Calculated properties

* Pd2AuZn3 (space group P4/mmm), at 10 GPa: DFT (r2SCAN) volume 13.7 Å³ per atom
* GaBP2 (space group P3m1): WC (remark: doubtful: it includes the strain energy of another functional's geometry) formation energy -0.16 eV per atom
* Ti$_{3}$WZn$_{2}$ (space group P4/mmm, no. 123): hybrid DFT (HSE06) volume 15.8 Å³ per atom
* BaSrZr$_{2}$O$_{6}$ (space group I-42m, no. 121): vdW-DF3-opt1 highest zone-centre vibration of the computed cell 786.2 cm⁻¹
* CsRbLi2S2 (space group P4mm): DFT (LDA) formation energy -1.35 eV per atom
* Sc6AlGaSi4 (space group No. 12): DFT (PBEsol) volume 18.2 Å³ per atom
* pyrophyllite dehydroxylate (Al$_{2}$Si$_{4}$O$_{11}$), biaxial ε$_{∥}$ = +0.75%, (001) plane: r²SCAN+D3(BJ) volume 13.0 Å³ per atom; vs observed: unstrained Al2Si4O11 (P-1): volume 13.06 Å³/atom (diffraction)
* Al$_{6}$P$_{2}$As$_{3}$Sb (space group P-4m2, no. 115): DFT (r2SCAN) calculated smallest direct gap 1.308 eV
* Mg$_{6}$AgZn (space group I4/mmm, no. 139): PET-OMat-S (machine-learned potential) elastic constant C44 33.79 GPa, Poisson's ratio (Hill average) 0.297, longitudinal speed of sound in a polycrystal 4.520 km/s, transverse speed of sound in a polycrystal 2.431 km/s, elastic Debye temperature 295.0 K
* LiPbNO (space group R3m): hybrid DFT (HSE06) calculated band gap 0.73 eV
* As4Te3SeCl4 (space group P1): PET-OMat-S+D3(BJ) (machine-learned potential) shear modulus (Hill average) 11.97 GPa, Young's modulus (Hill average) 30.66 GPa, highest zone-centre vibration of the computed cell 248.2 cm⁻¹, Poisson's ratio (Hill average) 0.281
* Pt$_{2}$CdAl (space group P4/mmm, no. 123): DFT (r2SCAN) density of states within about 0.2 eV of the Fermi level 0.304 states/eV per atom, Drude plasma energy (mean over directions) 6.652 eV, Drude plasma energy (in the basal plane) 6.106 eV, Drude plasma energy (along c) 7.628 eV, resistivity times mean free path, ρλ (mean over directions) 13.09 10⁻¹⁶ Ω m², resistivity times mean free path, ρλ (in the basal plane) 15.14 10⁻¹⁶ Ω m²
* CoNiCu$_{8}$ (space group P2/m, no. 10): SevenNet-l3i5 (machine-learned potential) lowest optical phonon at the zone centre (negative if imaginary) 63.58 cm⁻¹
* Cd3ZnSTe3 (space group R3m): hybrid DFT (HSE06) formation energy -0.61 eV per atom
* Ba$_{2}$AlTaO$_{6}$ (space group Fm-3m, no. 225): DFT (r2SCAN) volume 12.7 Å³ per atom
* Ag$_{2}$PbSnS$_{2}$Se$_{2}$ (space group C2, no. 5): DFT (PBEsol) electron effective mass 0.48 electron masses
* CeAu2Al (space group Fm-3m): DFT (PBEsol) largest spin moment on one atom 0.191 μB
* Mo$_{2}$CuRh (space group I4/mmm, no. 139): hybrid DFT (HSE06) density of states within about 0.2 eV of the Fermi level 0.808 states/eV per atom, mean Fermi velocity 4.203 10⁵ m/s
* BaLa (space group P-3m1): DFT (PBEsol) formation energy 0.12 eV per atom
* ZrTiTe$_{4}$ (space group P2/m, no. 10), -3% [001] uniaxial strain: DFT (LDA) (remark: without LO-TO splitting) highest zone-center phonon 255 cm⁻¹
* Ru$_{6}$Zn$_{2}$Si$_{3}$Ge (space group I4mm, no. 107): MACE-MPA-0 (machine-learned potential) shear modulus (Hill average) 95.05 GPa, Young's modulus (Hill average) 248.7 GPa, highest zone-centre vibration of the computed cell 332.7 cm⁻¹, Poisson's ratio (Hill average) 0.308, longitudinal speed of sound in a polycrystal 6.050 km/s, transverse speed of sound in a polycrystal 3.185 km/s
* RbLiWO$_{4}$ (space group I-4, no. 82), constrained to the CsLiWO$_{4}$ lattice: evGW0@PBEsol calculated band gap 6.95 eV
* Mo$_{2}$Ru$_{4}$AgAl (space group R-3m, no. 166), -2.4% [0001] uniaxial strain: DFT (r2SCAN) (remark: without LO-TO splitting) highest zone-center phonon 389 cm⁻¹
* HfTe$_{2}$ (space group R-3m, no. 166): r²SCAN+D3(BJ) density of states within about 0.2 eV of the Fermi level 0.161 states/eV per atom
* ZrScRh$_{10}$ (space group C2/m, no. 12): DFT (r2SCAN) lowest optical phonon at the zone centre (negative if imaginary) 90.73 cm⁻¹
* WGaAl$_{2}$ (space group I4/mmm, no. 139): hybrid DFT (HSE06) density of states within about 0.2 eV of the Fermi level 0.506 states/eV per atom, mean Fermi velocity 4.700 10⁵ m/s
* CuBO$_{2}$ (space group I-42d, no. 122): hybrid DFT (HSE06) calculated band gap 2.89 eV
* HfPdZn2 (space group P4/mmm): DFT (PBEsol) (remark: without LO-TO splitting) highest zone-center phonon 196 cm⁻¹
* SrCO$_{3}$ (space group R3m, no. 160), -1.5% [0001] uniaxial strain: DFT (LDA) energy relative to the unstrained cell 0.517 meV/atom, uniaxial stress, positive in tension -0.630 GPa
* MgMnTeO$_{6}$ (space group P312, no. 149): mBEEF (remark: not the ground state) formation energy -1.96 eV per atom
* In$_{2}$AlGaN$_{3}$As (space group Cm, no. 8): DFT (r2SCAN) formation energy -0.30 eV per atom
* Ga$_{4}$GeSb$_{2}$Te (space group I-42m, no. 121): DFT (PBEsol) elastic constant C44 38.31 GPa, Poisson's ratio (Hill average) 0.253, longitudinal speed of sound in a polycrystal 4.090 km/s, transverse speed of sound in a polycrystal 2.353 km/s, elastic Debye temperature 258.0 K